## tetrapotassium hexaniobate (K4Nb6O17) (space group Pna21, No. 33)
r²SCAN0 results
atomic volume: 15 Å3/atom
measured: volume = 15.55 Å³/atom (diffraction)

## cubic Laves phase Rh2Gd
r²SCANh results
atomic volume: 18 Å3/atom

## cobalt monophosphide (CoP) (space group Pnma, No. 62)
r²SCAN+rVV10 results
Co spin moment: 0.31 μB

## type-I clathrate Cu3Ba4Ge20
RPBE results
speed of sound for longitudinal waves: 3.82 km/s
transverse acoustic velocity: 2.04 km/s
Debye temperature: 233 K
measured: Debye temperature = 306 K (clathrate, calorimetric, heat capacity)

## zincblende boron nitride
r²SCANh results
calculated band gap: 5.8 eV
measured: band gap = 6.2 eV (zincblende, 298 K)

## rocksalt lanthanum monotelluride (space group Fm-3m, No. 225)
GGA-PBE results
cell parameter a: 6.487 angstrom
measured: a = 6.41 Å (rock-salt)

## alpha-tellurium dioxide
GGA-PBE results
atomic volume: 16 Å3/atom
measured: volume = 14.70 Å³/atom (diffraction)

## In3Lu5 (space group P63/mcm, No. 193)
PBE+D3 results
atomic volume: 26 Å3/atom

## MgFe2O4 (space group Imma), on the r2SCAN+U structure
G₀W₀@HSE06 results
calculated lowest direct bandgap: 4.12 eV

## CeCo3B2 (space group P6/mmm)
LAK results
E_form: -0.2 eV/atom

## GdK3F6 (space group P21/c, No. 14)
LDA results
Gd spin moment: 6.75 μB

## EuPO4 (space group P21/c)
LAK results
cell parameter a: 6.409 angstrom
b: 6.954 angstrom
unit cell dimension c: 8.121 angstrom
β angle: 126.40 °
measured: b = 6.864 Å (powder X-ray diffraction, on the paper's own axes)

## 312 MAX phase Ti3GeC2
rev-vdW-DF2 results
effective isotropic shear modulus μ: 133 GPa
tensile modulus (isotropic): 322 GPa
isotropic Poisson ratio ν: 0.207
elastic stiffness coefficient c11: 365 GPa
elastic stiffness coefficient c12: 95.5 GPa
elastic stiffness coefficient c13: 98.0 GPa
measured: shear modulus = 135 GPa (300 K, resonant ultrasound spectroscopy), Young's modulus = 323 GPa (ceramic), Poisson's ratio = 0.19 (300 K, ultrasonic pulse echo)

## beta-K2SO4-type thallium selenate
r²SCAN+rVV10 results
E_form: -0.9 eV/atom
measured: formation enthalpy = -151 kcal/mol (298 K)

## gallium phosphide (GaP)
BEEF-vdW results
atomic volume: 21 Å3/atom
measured: volume = 20.24 Å³/atom (diffraction)

## dreyerite (bismuth vanadate)
r²SCAN results
cell parameter a: 7.303 angstrom
unit cell dimension c: 6.441 angstrom
measured: a = 7.303 Å (dreyerite, zircon type, single crystal, X-ray diffraction)